{"formula": "cubic calcium fluoride", "sg": "Fm-3m", "xc": "LAK", "TO phonon frequency at Γ [1/cm]": 275, "experimental value": "zone-centre TO phonon 266 cm⁻¹ (fluorite, 298 K)"}
{"formula": "alpha-tin monoxide", "case": "on the r2SCAN+rVV10 structure", "xc": "RPA", "atomisation energy per atom [eV/atom]": 4.29, "experimental value": "cohesive energy 837.1 kJ/mol, or 4.338 eV per atom (enthalpy of atomisation at 298.15 K)"}
{"formula": "tetragonal thallium selenoiodide", "sg": "P4/mnc", "xc": "r²SCAN, corrected for spin-orbit coupling", "E_form [eV/atom]": -0.61, "experimental value": "formation enthalpy -609.7 kJ/mol, or -0.5745 eV/atom (298 K, EMF)"}
{"formula": "half-Heusler titanium cobalt antimonide", "xc": "LDA", "theoretical direct gap Eg^dir [eV]": 1.85}
{"formula": "Cs3Sb2I9", "sg": "P-3m1", "xc": "HSE06", "cell length a [Å]": 8.619, "c [Å]": 10.562, "experimental value": "a = 8.435, c = 10.39 Å (diffraction)"}
{"formula": "orthorhombic YGa", "sg": "Cmcm", "xc": "PBE+D3", "mean atomic volume [Å³/atom]": 23.3, "experimental value": "volume 23.79 Å³/atom (diffraction)"}
{"formula": "Ag2WO4", "sg": "Pnn2", "xc": "r²SCAN", "atomisation energy per atom [eV/atom]": 4.97}
{"formula": "orthorhombic tetraindium tritelluride", "sg": "Pnnm", "xc": "r²SCAN+D3", "cell length a [Å]": 12.846, "unit-cell parameter b [Å]": 15.754, "c [Å]": 4.452, "experimental value": "a = 12.756, b = 15.63, c = 4.441 Å (diffraction, on the paper's own axes)"}